Simulation summary

## NbPtGe (Pnma)
PET-MAD-S 1.6 (machine-learned potential) results
bulk modulus: 193 GPa

## ordered Cd0.5Zn0.5S (P3m1, No. 156), +1% biaxial strain in the (0001) plane
DFT-LDA results
volume: 21.7 Å³/atom

## Hf2PtSe3Te3 (Cm), -0.8% uniaxial strain along [100]
HSE06+D3 results
calculated band gap: 0.70 eV

## C3H5Br5NNb (Pna21, No. 33)
PET-MAD-S 1.6+D3(BJ) (machine-learned potential) results
remark: without LO-TO splitting
top optical phonon: 3119 cm-1

## Ta2W2Ru (I4/mmm, No. 139)
PET-OMat-S (machine-learned potential) results
bulk modulus: 255 GPa

## ordered NbCoGe0.5Si0.5 (Pmc21, No. 26)
PET-OMat-S (machine-learned potential) results
energy of formation: -0.59 eV/atom

## Ca3Bi2 (R-3c)
GGA-PBEsol results
hole mass (harmonic mean over directions): 0.255 m_e

## Sc2InSe (R3m, No. 160)
PET-MAD-S 1.6 (machine-learned potential) results
volume: 22.5 Å³/atom

## Ag8Sn (I4/mmm, No. 139)
BLYP results
calculated band gap: 0.00 eV

## Ir3Co4 (R3m), +2% uniaxial strain along [1-100], other dimensions held
PET-OMat-S (machine-learned potential) results
energy relative to the unstrained cell: 7.088 meV/atom
uniaxial stress, positive in tension: 8.607 GPa

## hexagonal Mg2Ni
PET-OMat-S (machine-learned potential) results
energy of formation: -0.17 eV/atom
measured: formation enthalpy = -12.4 kcal/mol, or -0.179 eV/atom (hexagonal, 298 K)

## nevskite (BiSe) (P-3m1)
rVV10 results
volume: 31.1 Å³/atom
measured: BiSe (Fm-3m): volume = 26.87 Å³/atom (diffraction)

## La2NiLiSn4 (Amm2)
PBEsol+DMFT results
calculated band gap: 0.00 eV

## Ti2Co8Zn3InGa2 (I4/mmm, No. 139)
PET-OMat-S (machine-learned potential) results
volume: 12.5 Å³/atom

## La2SbSe (Fd-3m, No. 227)
GGA-PBEsol results
energy of formation: -1.64 eV/atom

## Zn4P6N12S (I-43m, No. 217), -4.5% uniaxial strain along [111]
PBE0 results
calculated band gap: 6.55 eV